DFT results

Calculations on diaspore (AlO(OH)) with DFT (r2SCAN) yield a compression modulus of 155 GPa. In the lab, it shows a bulk modulus of 145.3 GPa (ultrasonics by Haussühl).

With DFT (r2SCAN), we obtain for Cs3VO(CO3)(O2)2 in #8 a compression modulus of 26 GPa.

With DFT (r2SCAN), we obtain for Ta3W4 in I4/mmm a compression modulus of 265 GPa.

Calculations on SrFeRhO6 in #149 with r²SCAN+U yield a compression modulus of 103 GPa.

With DFT (r2SCAN), we obtain for Sr2NiSn6 in #164 a compression modulus of 42 GPa.

With DFT (r2SCAN), we obtain for Mn12Zn4CN3 in #123 a compression modulus of 126 GPa.

With DFT (r2SCAN), we obtain for Cs2LiAl3F12 in #166 a compression modulus of 58 GPa.

With DFT (r2SCAN), we obtain for ScZr2Ru4Al in #166 a compression modulus of 187 GPa.

With DFT (r2SCAN), we obtain for LaPdZn2Al in #44 a compression modulus of 85 GPa.

With DFT (r2SCAN), we obtain for SrSc2MgAu4 in #166 a compression modulus of 59 GPa.

Calculations on La6As3PS2 in #12 with r²SCAN+rVV10 yield a compression modulus of 78 GPa.

With DFT (r2SCAN), we obtain for Ca5Zn4 in C2/m a compression modulus of 26 GPa.